Simulation summary

When AuPdTi [I4mm] is calculated with DFT-HSE06, the bulk modulus is 180 GPa.

When In6N4PAs [P3m1] is calculated with PET-OMAD-S (machine-learned potential), the bulk modulus is 93 GPa.

When Pt2Sn3S8Se2 [P3m1] is calculated with PET-OMat-S+D3(BJ) (machine-learned potential), the bulk modulus is 43 GPa.

When PbSi7C8 [F-43m] is calculated with PET-OMAD-S (machine-learned potential), the bulk modulus is 195 GPa.

We ran DFT-PBEsol on TiCdBaSe4 [P4/nbm] and found that its bulk modulus is 28 GPa.

When Rh2FeSc3 [P4/mmm] is calculated with DFT-HSE06 (remark: doubtful), the bulk modulus is 113 GPa.

When NbInF6 [Fm-3m] is calculated with DFT-PBEsol, the bulk modulus is 16 GPa.

We ran MACE-MPA-0 (machine-learned potential) on Al4NPAs2 [Pm] and found that its bulk modulus is 85 GPa.

When ordered HfCuSiAs0.5P0.5 [P4mm] is calculated with DFT-HSE06, the bulk modulus is 140 GPa.

When SnN2 [Pa-3] is calculated with DFT-PBEsol, the bulk modulus is 195 GPa. In the lab, it shows a bulk modulus of 219 GPa.

We ran PET-OMat-S (machine-learned potential) on chalcopyrite ZnSiN2 and found that its bulk modulus is 189 GPa.

We ran PET-OMat-S (machine-learned potential) on ordered Mg0.5Cd0.25Zn0.25Te [P3m1] and found that its bulk modulus is 36 GPa.

When Ga2CaTe4 [Cccm] is calculated with DFT-PBEsol, the bulk modulus is 30 GPa.

When InPt6Ge [P4/mmm] is calculated with DFT-PBEsol, the bulk modulus is 236 GPa.

We ran SevenNet-0 (machine-learned potential) on GaCa2IO6 [R3] and found that its bulk modulus is 54 GPa.

When Rb2CaClI3 [Immm] is calculated with DFT-PBEsol, the bulk modulus is 15 GPa.

When SrCa2Al [P4/mmm] is calculated with PET-OMat-S (machine-learned potential), the bulk modulus is 21 GPa.

When InLuY2Mg2 [P-3m1] is calculated with MACE-MPA-0 (machine-learned potential), the bulk modulus is 51 GPa.

When TaSi2C3 [Imm2] is calculated with PET-OMat-S (machine-learned potential), the bulk modulus is 196 GPa.

We ran DFT-PBEsol on Pt3Sc2Mg2 [R-3m] and found that its bulk modulus is 109 GPa.

We ran PET-OMat-S (machine-learned potential) on SrCdICl3 [R3m] (remark: doubtful: it relaxed to a cell whose proportions differ from the given one's by over 8%) and found that its bulk modulus is 14 GPa.

We ran N12 on Bi2CdCaCs2 [P-4m2] and found that its bulk modulus is 13 GPa.

When AlSc2YN4 [Pm] is calculated with DFT-PBEsol, the bulk modulus is 148 GPa.

When Ir3CoSb4Se4 [R3] is calculated with DFT-PBEsol, the bulk modulus is 141 GPa.